Simulation summary

Within SevenNet-l3i5+D3(BJ) (machine-learned potential), tungsten trisulfide (P4/nmm, tetragonal) (0.5 GPa) (remark: doubtful: it relaxed to a cell whose proportions differ from the given one's by over 8%) is found to have a cell volume per atom of 28.9 Å3/atom.

AlN (F-43m) was studied in HSE06, where its computed smallest valence-to-conduction band gap at the same k-point equals 5.510 eV. In the lab, AlN (F-43m) shows a smallest direct gap of 5.93 eV (film, spectroscopic ellipsometry).

Within r2SCAN, a 2D sheet of MoSSe is found to have a computed smallest valence-to-conduction band gap at the same k-point of 1.647 eV.

ordered Ge0.125Si0.875 (Pm, monoclinic) was studied in PBE, where its computed smallest valence-to-conduction band gap at the same k-point equals 0.393 eV.